Simulation summary

compound	space group	system	lab value	functional	remark	result
beta′-ZnAg	Pm3̄m	neutral vacancy on the Ag sublattice, in the silver-rich limit, using a cell of 32 atoms	-	DFT (PBE)	-	formation energy E_f 0.55 eV
ordered BaMo₀.₅W₀.₅O₄	I4̄	-	-	PET-OMAD-S (machine-learned potential)	-	volume per atom 16.5 A^3/atom
In2ScAlO6	R3	-	-	DFT (PBEsol)	-	crystallographic density Dx 5.876 g/cm^3; ⟨dNN⟩ 1.985 angstrom; lattice parameter a 5.275 angstrom; cell parameter along the c axis 13.99 angstrom; mean interatomic distance between indium and its 6 nearest neighbouring atoms 2.200 angstrom
LiYHfZr	P3m1	-	-	DFT (PBE)	-	mean density of states in a window of roughly ±0.4 eV centred on EF 1.075 states/eV per atom
RuIr	P6̄m2	(112̄0) surface plane, slab thickness = 5.4 Å	-	PW91	-	calculated band gap Eg 0.00 eV
rock-salt PbSe	Fm-3m	(110) surface, 19.8 Å film	-	DFT (LDA)	-	E_vac − E_VBM 4.79 eV
1T-TiSe₂	-	-	-	TPSS	-	mean density of states in a window of roughly ±0.4 eV centred on EF 0.314 states/eV per atom
K₅CuSb₂	R3̄m	-	-	SevenNet-0 (machine-learned potential)	-	volume per atom 35.8 A^3/atom
zinc-blende InAs	F-43m	-	shear modulus = 29.5 GPa (isotropic average of measured elastic constants), Young's modulus = 74 GPa, C11 = 84.65 GPa, C12 = 45.4 GPa (293 K), C44 = 39.6 GPa (single crystal, 300 K), Poisson's ratio = 0.282 (isotropic average of measured elastic constants)	DFT (PBEsol)	doubtful: the k-mesh, or the interpolation on it, may be too coarse	shear modulus (VRH average) 18.68 GPa; Hill-averaged Young's modulus 50.43 GPa; c11 73.84 GPa; c12 46.84 GPa; c44 23.23 GPa; polycrystalline Poisson's ratio ν (Hill average) 0.349
ordered Ge₀.₄Si₀.₆	C2/m	(001) surface plane, 10.6 Å slab, dangling bonds saturated with H	-	DFT (LDA)	-	E_vac − E_CBM 3.57 eV
beta-RuP₄	-	neutral vacancy on the P sublattice (site 2 of 6), in the phosphorus-rich limit, using a cell of 30 atoms	-	PET-OMat-S (machine-learned potential)	-	formation energy E_f 2.78 eV
HfZrO4	C2/m	neutral Zr vacancy, 36-atom cell	-	DFT (PBEsol)	-	average outward displacement of the defect's nearest neighbors 0.149 angstrom; max. displacement of host atoms 0.403 angstrom
AlB2-type VB₂	-	substitutional Ti on the vanadium site, 1 out of 8	-	DFT (PBE)	-	substitutional energy -0.92 eV
Cd2SSe	P3m1	-	-	DFT (PBEsol)	-	calculated direct gap Eg,dir 0.633 eV
IrO2	P42/mnm	-	formation enthalpy = -57.4 kcal/mol (298 K)	DFT (LDA)	-	formation energy per atom -1.24 eV/atom
rutile TiO₂	-	neutral vacancy on the O sublattice, in the oxygen-rich limit, using a cell of 48 atoms	-	DFT (PBE)	-	formation energy E_f 4.35 eV
NiFe	P6̄m2	(112̄0) surface plane, slab thickness = 7.5 Å	-	EAM (force field)	-	surface energy per unit area 1.82 J m⁻²
ZrTiNbN₃	Imm2	neutral vacancy on the N sublattice (site 1 of 3), supercell size: 30 atoms, reference: pure elements	-	PET-OMat-S (machine-learned potential)	-	formation energy E_f 2.51 eV
ordered W₀.₅Mo₀.₅N	Pnnm	-	-	PBE+rVV10L	-	mean density of states in a window of roughly ±0.2 eV centred on EF 0.416 states/eV per atom
MnNiF₄	Cmmm	-	-	DFT (PBEsol)	-	calculated largest Eg near the Fermi energy 0.516 eV; calculated energy gap between occupied and unoccupied states 0.516 eV
dhcp Co	-	(0001) surface plane, slab thickness = 4.0 Å	Co (hcp, P63/mmc): work function = 5.1 eV ((0001) face, 300 K, photoemission)	AM05	-	vacuum work function 4.77 eV
ordered Sn₀.₅Si₀.₅O₂	C222₁	neutral vacancy on the Si sublattice, supercell size: 24 atoms, reference: pure elements	-	PBE+D3	doubtful: it includes the strain energy of another functional's geometry	formation energy E_f 14.06 eV
ordered In₀.₂Ga₀.₈Sb	R3m	(112̄0) surface plane, slab thickness = 6.7 Å	-	SevenNet-l3i5 (machine-learned potential)	-	surface energy per unit area 0.33 J m⁻²
GeP	C2/m	sheet, 2 layers	-	r2SCAN+rVV10	doubtful: the k-mesh, or the interpolation on it, may be too coarse	E_vac − E_VBM 5.11 eV
NaC	Immm	-	volume = 18.05 Å³/atom (diffraction)	MACE-MPA-0+D3(BJ) (machine-learned potential)	-	volume per atom 17.2 A^3/atom
FeCoNi	I4mm	Al substituting for Co, 1 in 9	-	DFT (r2SCAN)	doubtful: it includes the strain energy of another functional's geometry	substitutional energy -0.90 eV
InGaNAs	P3m1	Ge substituting for N, under +2.4% of biaxial strain in the (0001) plane (on the ordered crystal's own axes), 1 in 9	-	DFT (PBEsol)	-	mean density of states in a window of roughly ±0.4 eV centred on EF 0.270 states/eV per atom
alpha-Zr	-	(0001) surface plane, slab thickness = 10.3 Å	-	revPBE	-	mean density of states in a window of roughly ±0.2 eV centred on EF 1.582 states/eV per atom
LaAu	Cmcm	-	-	SevenNet-0 (machine-learned potential)	-	formation energy per atom -0.83 eV/atom
Fe₂TeSO₈F₂	C2	substitutional Mg on the Fe site, 1 out of 4	-	DFT (PBEsol)	-	lattice parameter a 7.592 angstrom; unit-cell parameter b 7.287 angstrom; cell parameter along the c axis 7.522 angstrom; average distance from the dopant site to its 6 nearest neighbors 2.042 angstrom; ΔV/V (per-atom volumes) 0.062 %
S-phase MgCuAl₂	-	(001) surface plane, slab thickness = 7.0 Å	-	DFT (r2SCAN)	-	mean density of states in a window of roughly ±0.2 eV centred on EF 0.385 states/eV per atom
YScN2	P4/mmm	(110) surface, 4.7 Å film	-	DFT (PBEsol)	-	⟨dNN⟩ 2.174 angstrom; slab thickness between the outermost nuclei 2.430 angstrom; shortest nearest-neighbor distance 2.037 angstrom